PBEsol run on rock-salt SnAs (space group Fm-3m), (001) surface, 14.3 Å film (remark: doubtful) finished: electronic density of states near the Fermi level (within about 0.2 eV) = 0.409 states/eV per atom
PBE run on ordered Mg0.2Hg0.8Te (space group I-4m2, No. 119) (remark: doubtful: it includes the strain energy of another functional's geometry) finished: formation energy from the elements = -0.33 eV/atom
PBE+D3(BJ) run on ordered WS0.5Se1.5 (space group P3m1, No. 156), V_Se^{×} center (site 3 of 3), 24-atom host supercell finished: calculated largest gap near EF = 0.533 eV, calculated E_LUMO − E_HOMO = 0.533 eV
PBE+D3(BJ) run on WTaS4 (space group Cm, No. 8), 2D slab, layer number N = 1 finished: cleaving energy = 0.60 J m⁻²
SCAN run on InS, sheet finished: electron affinity (EA) = 4.40 eV
PET-OMAD-S (machine-learned potential) run on ordered Hf0.5Ti0.5Ga2 (space group I-4m2, No. 119), Hg_Ga center (next to 6 Ga, 2 Hf and 4 Ti), 1/16 substitution finished: substitution energy = 0.81 eV
optB86b-vdW run on Na3PN2O6(010) surface (space group Imm2, No. 44), t_film = 15.7 Å (remark: doubtful: it includes the strain energy of another functional's geometry) finished: specific surface energy = 0.33 J m⁻²
PBE run on CuAu-type In0.5Ga0.5P, P_Ga^{×} center, 32-atom host supercell finished: average outward movement of the atoms coordinating the defect site = 0.020 Å, maximum change in position of a host atom = 0.042 Å
PBE+D3(BJ) run on ordered W0.5Mo0.5Se2 (space group P-6m2, No. 187), Cl_Se center (next to 3 Mo), -1.6% biaxial strain in the (0001) plane, 1/16 doping finished: calculated largest gap near EF = 0.594 eV, calculated E_LUMO − E_HOMO = 0.000 eV [experiment: W0.5Mo0.5Se2 (monolayer, P63/mmc): optical gap = 1.65 eV (monolayer, 12 K, photoluminescence)]
MS2 run on PbSnSr6O2 (space group Fm-3m, No. 225) finished: volume = 27.5 Å3/atom
HSE06@PBE run on ordered Ge0.5Si0.5O2(001) surface (space group P21, No. 4), t_film = 21.1 Å finished: VBM depth below vacuum = 9.41 eV
MACE-MPA-0 (machine-learned potential) run on CdZn5O6 (space group R3) finished: formation energy from the elements = -1.49 eV/atom
revPBE+D3(BJ) run on chalcopyrite MgSiAs2 (space group I-42d), (110) surface, 10.5 Å film finished: calculated energy band gap = 0.98 eV [experiment: bulk MgSiAs2 (I-42d): band gap = 1.83 eV]
HSE06@PBE run on Bi2Te2S (space group R-3m, No. 166), 2D slab, layer number N = 1 finished: electron affinity (EA) = 4.21 eV
LDA run on GaTeCl, Si_Ga center in a sheet, 1/12 substitution finished: substitution energy = 1.66 eV
PBEsol run on CrTi2N3 (space group P-3m1, No. 164), Nb_Cr center, 1/4 substitution finished: substitution energy = -1.18 eV
r2SCAN run on MgInAlO4 (space group R3m), (11-20) surface, 6.6 Å film finished: specific surface energy = 1.37 J m⁻²
EAM (force field) run on fcc copper(110) surface, t_film = 7.6 Å finished: specific surface energy = 1.41 J m⁻² [experiment: Cu (Fm-3m): mean surface energy = 1.6 J/m² (solid just below melting point, approximate)]
PBEsol run on hexagonal sodium antimonide(10-11) surface (space group P63/mmc, No. 194), t_film = 8.3 Å finished: electron affinity (EA) = 2.46 eV [experiment: Na3Sb (P63/mmc): electron affinity = 2.1 eV]
GFN1-xTB (tight binding) run on Ge2SiC (space group P-4m2, No. 115), C_Si^{×} center, 32-atom host supercell finished: electronic density of states near the Fermi level (within about 0.4 eV) = 0.108 states/eV per atom
PBEsol+U run on Cr2FeCoO6 (space group R3) finished: maximum spin magnetic moment on a single atom = 4.314 μ_B
PBEsol run on Al5Ag2Ni(110) surface (space group Pmm2, No. 25), t_film = 7.0 Å finished: electronic density of states near the Fermi level (within about 0.2 eV) = 0.302 states/eV per atom
PBEsol run on Pd4CoFe (space group Cm, No. 8) finished: maximum spin magnetic moment on a single atom = 3.047 μ_B, enthalpy of mixing ΔH_mix from the Cm end members FeCo5 and FePd5 = 15.17 meV atom⁻¹
PBE run on ordered Hf0.5Ti0.5O2 (space group P21/m, No. 11), V_Hf^{×} center, 24-atom host supercell finished: total magnetization of the cell = 4 μ_B
PBEsol run on TaTe4 (tantalum tetratelluride) (space group P4/mcc, No. 124), (110)-oriented surface, t_film = 9.2 Å finished: work function φ = 4.12 eV
PBEsol run on ordered Si0.5Sn0.5 (space group R3m, No. 160), P_Si center (next to 4 Sn), with 6.25% phosphorus finished: electronic density of states near the Fermi level (within about 0.4 eV) = 0.196 states/eV per atom
HSE06@PBE run on 3C-silicon carbide(110) surface, 9.3-Å-thick slab passivated with hydrogen finished: calculated minimum direct energy gap = 2.970 eV [experiment: bulk SiC (3C, F-43m): smallest direct gap = 6.0 eV (298 K)]
PET-MAD-S 1.6 (machine-learned potential) run on InSc2N3(001) surface (space group Immm, No. 71), t_film = 19.2 Å finished: specific surface energy = 2.86 J m⁻²
LDA run on CuSnS2 (space group P4mm, No. 99), 2D slab, layer count 3 (remark: doubtful: the k-mesh, or the interpolation on it, may be too coarse) finished: electronic density of states near the Fermi level (within about 0.2 eV) = 0.388 states/eV per atom
PBE run on hessite (silver telluride), (010)-oriented surface, t_film = 4.5 Å finished: electron affinity (EA) = 3.90 eV
HSE03 run on WNbTaSe4S2, 2D slab finished: calculated largest gap near EF = 1.595 eV, calculated E_LUMO − E_HOMO = 0.554 eV
HSE06@PBE run on BaSr2O3 (space group P-3m1), (10-10) surface, 6.4 Å film finished: calculated minimum direct energy gap = 1.785 eV